DFT results

crystal, symmetry, system, method, remark, result, observed
C1 Ge3 Si1(010), "Cm, no. 8", film thickness 7.3 Å, r²SCAN, -, electron affinity 4.51 eV, -
Al4 Cd1 P4 Se1, "R3m, no. 160", "neutral missing P atom (site 2 of 4), supercell of 40 atoms", SOGGA, "doubtful: the moment doesn't fit the electron count, so bands are partly filled on this k-mesh", theoretical widest gap near the Fermi level 0.245 eV; theoretical gap between filled and empty levels 0.000 eV, -
Hg2V2O7 (mercury vanadium oxide), "C2/m, no. 12", -, r²SCAN, -, volume 14.8 Å³/atom, Hg2V2O7 (Pnma): volume = 12.73 Å³/atom (diffraction)
HgGa2Po4, I-42m, "Zn substituting for Ga, 1 in 10", r²SCAN, -, substitution energy 0.30 eV, -
Ba2AuP (barium gold phosphide), "Fm-3m, no. 225", -, optB86b-vdW, -, hole mass (harmonic mean over directions) 0.247 m_e, -
intermetallic LaCuGa3, "Fmm2, no. 42", -, r²SCAN, -, volume 19.1 Å³/atom, "LaCuGa3 (I4mm): volume = 19.17 Å³/atom (293 K, diffraction)"
Ag1 Au1 Cl5 Cs2 F1, "Fmm2, no. 42", -, PBEsol, -, volume 27.1 Å³/atom, -
CoNi2B (cobalt nickel boride), "Cmcm, no. 63", -, r²SCAN, -, net magnetic moment 0.48 μB/atom, -
Fe2 O7 P2, "C2/m, no. 12", -, r2SCAN+rVV10, -, largest spin moment on one atom 3.692 μB, -
HfTa3Si2 (hafnium tantalum silicide), "Fmm2, no. 42", "(110)-oriented surface, film thickness 4.4 Å", r²SCAN, -, theoretical band gap 0.00 eV, -
intermetallic WNi9Sn2, "P4/mmm, no. 123", -, r²SCAN, -, density of states within about 0.4 eV of the Fermi level 0.760 states/eV per atom, -
intermetallic Nb2Mn3Al, "P6_3/mmc, no. 194", -, PET-OMat-S (machine-learned potential), -, elastic constant C44 78.15 GPa; Poisson's ratio (Hill average) 0.297; longitudinal speed of sound in a polycrystal 6.150 km/s; transverse speed of sound in a polycrystal 3.304 km/s; elastic Debye temperature 458.2 K, -